cadmium(II) chloride (space group R-3m, no. 166), shear strain of +3% between the [0001] and [1-100] directions
functional: PBE+D3(BJ)
calculated band gap: 3.38 eV
lab value: unstrained CdCl2 (R-3m): band gap = 6.4 eV (single crystal, near-normal-incidence reflectance)

AsCuHg (space group P4/nmm, no. 129), at 3 GPa
functional: vdW-DF-C09
density of states within about 0.2 eV of the Fermi level: 0.333 states/eV per atom

YHfCu2Si4 (space group P4mm)
functional: LDA
density of states within about 0.2 eV of the Fermi level: 0.431 states/eV per atom

zincblende zinc sulphide (space group F-43m, no. 216), uniaxial strain ∥ [111]: -0.75%
functional: PBE+D3(BJ)
energy relative to the unstrained cell: 0.400 meV/atom
uniaxial stress, positive in tension: -0.882 GPa

zirconium germanate (space group R-3m, no. 166)
functional: PBEsol
remark: doubtful
hole mass (harmonic mean over directions): 2.470 m_e

HfTiO4 (space group I-4m2), +0.75% biaxial strain in the (001) plane
functional: PET-MAD-S 1.6 (machine-learned potential)
lowest optical phonon at the zone centre (negative if imaginary): -171.4 cm⁻¹

Hg2STe (space group P-4m2, no. 115)
functional: PBE0
calculated smallest direct gap: 0.554 eV

AlGaN2 (space group Cm, no. 8)
functional: revPBE+D3
hole mass (harmonic mean over directions): 0.647 m_e

LiPt2Zn (space group P4/mmm, no. 123)
functional: r2SCAN
volume: 13.3 Å³ per atom

Si3Ge2Sn (space group P3m1), +0.5% biaxial strain in the (0001) plane
functional: LDA
lowest optical phonon at the zone centre (negative if imaginary): 59.42 cm⁻¹

FeTi2S4 (space group C2/m), +3% biaxial strain in the (001) plane
functional: PBE
remark: doubtful: the average over energy may be far from the value at the Fermi level itself, and can even change the other way
density of states within about 0.2 eV of the Fermi level: 0.573 states/eV per atom

ZrSi2O6 (space group C222), at 1.5 GPa
functional: r2SCAN
lattice constant a: 5.143 Å
lattice constant b: 9.841 Å
lattice constant c: 5.973 Å
density: 2.674 g/cm³
mean distance to the nearest neighbour: 1.647 Å

magnesium germanium nitride (space group P3m1, no. 156), +0.8% (0001) biaxial strain
functional: PBEsol
volume: 12.1 Å³ per atom

CdPbTe2 (space group R-3m, no. 166)
functional: PBEsol
volume: 30.1 Å³ per atom

HfO8Si3 (space group C2, no. 5), at 9 GPa
functional: HSE06@PBE
calculated smallest direct gap: 6.185 eV

Sb3InO4Se2 (space group Amm2), at 8 GPa
functional: PET-OMat-S (machine-learned potential)
volume: 15.8 Å³ per atom

C5Si3 (space group P-43m, no. 215)
functional: PET-OMAD-S (machine-learned potential)
volume: 9.1 Å³ per atom

NbO4W (space group Pmn21, no. 31), shear strain of +1.5% between the [100] and [001] directions
functional: r2SCAN
mean distance to the nearest neighbour: 1.985 Å
shortest distance from O to its first shell of neighbours: 1.962 Å
longest distance from O to its first shell of neighbours: 2.080 Å

GaInTe2 (space group I4/mcm, no. 140), uniaxial strain ∥ [001]: +2.4%
functional: LAK
calculated band gap: 0.00 eV

BaSrZr2O6 (space group Imm2)
functional: PBEsol
mean electron mass: 0.65 electron masses

CoMnNi5Pt (space group Pmmm, no. 47)
functional: PBE
remark: doubtful: it includes the strain energy of another functional's geometry
energy of formation: -0.04 eV per atom

hexagonal La2O3 (space group P-3m1), -3% biaxial strain in the (0001) plane
functional: PET-OMat-S+D3(BJ) (machine-learned potential)
remark: without LO-TO splitting
top optical phonon: 443 cm⁻¹
lab value: unstrained La2O3 (P-3m1): highest zone-centre phonon = 408 cm⁻¹ (single crystal, Raman spectroscopy)

Ba2CeMoS6 (space group P4/mmm)
functional: PBEsol
energy of formation: -1.42 eV per atom

gallium(III) arsenide
functional: LAK
volume: 23.9 Å³ per atom
lab value: volume = 22.59 Å³/atom (diffraction)

IrSi2Zr (space group Pmc21, no. 26)
functional: PBEsol
remark: doubtful: the average over energy may be far from the value at the Fermi level itself, and can even change the other way
density of states within about 0.2 eV of the Fermi level: 0.504 states/eV per atom

Al2MgO6Sn (space group R32, no. 155), at 8 GPa
functional: LDA
hole mass (harmonic mean over directions): 0.716 m_e

Cs2RbInF6 (space group Fm-3m)
functional: GW (G0W0@PBE)
calculated band gap: 8.60 eV

CdSb-type zinc monoarsenide, uniaxial strain ∥ [010]: +2.4%
functional: PBE
lattice constant a: 5.689 Å
lattice constant b: 7.500 Å
lattice constant c: 7.606 Å
density: 5.743 g/cm³
mean distance to the nearest neighbour: 2.494 Å
shortest distance from As to its first shell of neighbours: 2.465 Å
lab value: ZnAs (Pbca): a = 5.677, b = 7.28, c = 7.559 Å (X-ray diffraction, on the paper's own axes)

AuCl6K2Sb (space group Fm-3m, no. 225)
functional: PBE
calculated band gap: 0.34 eV

CrMoN4W2 (space group P-3m1, no. 164)
functional: r2SCAN+rVV10
remark: doubtful: it includes the strain energy of another functional's geometry
energy of formation: -0.53 eV per atom

Ge4NiPt3Ti4 (space group R3m, no. 160)
functional: PET-OMat-S (machine-learned potential)
energy of formation: -0.81 eV per atom

Hf2O8SiZr (space group R3m, no. 160), lattice parameters set to Hf2ZrTiO8 values
functional: r2SCAN
mean electron mass: 1.42 electron masses